Computed values

Ba₄N₂HBr (space group R3̄m), ε_biax = +1.5% in the (0001) plane / HSE / calculated direct band gap: 2.038 eV
Ba₅Sb₂OTe (space group P4/mmm) / TASK / calculated direct band gap: 1.681 eV
barium strontium oxide Ba₃Sr₄O₇ (space group Immm) / GGA-PBEsol / calculated direct band gap: 2.306 eV
Lu₂O₂S (space group P3̄m1) / AM05 / calculated direct band gap: 3.077 eV [observed: optical gap = 4.48 eV (at an unstated temperature, by diffuse reflectance, on a powder)]
CoPS (space group Pmn2₁), +2% uniaxial strain parallel to [100] / HSE / calculated direct band gap: 2.089 eV / strain energy per atom: 4.121 meV/atom / stress along the uniaxial loading direction (positive for tension): 4.950 GPa
bismuth rhodium fluoride BiRhF₆ (space group R3̄) / PBEsol+SOC / calculated direct band gap: 1.509 eV
Cd3HgS2Te2 (space group P3m1), -1% uniaxial strain along [0001] / HSEsol / calculated direct band gap: 0.502 eV / strain energy per atom: 0.651 meV/atom / stress along the uniaxial loading direction (positive for tension): -0.643 GPa
Cu₂Rb₂SSe (space group Amm2) / HISS / calculated direct band gap: 3.075 eV
BaCa2Br6 (space group P-31m), +2.4% uniaxial strain along [0001], other dimensions held / HSE / calculated direct band gap: 5.890 eV / strain energy per atom: 1.539 meV/atom / stress along the uniaxial loading direction (positive for tension): 0.541 GPa
indium gallium aluminum phosphide In₂Ga₃AlP₆ (space group Pmm2), fixed In₂Ga₃AlAs₆ cell / HISS / calculated direct band gap: 1.772 eV
magnesium cadmium zinc telluride MgCdZn₄Te₆ (space group P3m1) / r2SCAN+D3(BJ) / calculated direct band gap: 1.541 eV
strontium calcium oxide Sr₂CaO₃ (space group P3̄m1) / GW (G₀W₀@PBE) / calculated direct band gap: 5.268 eV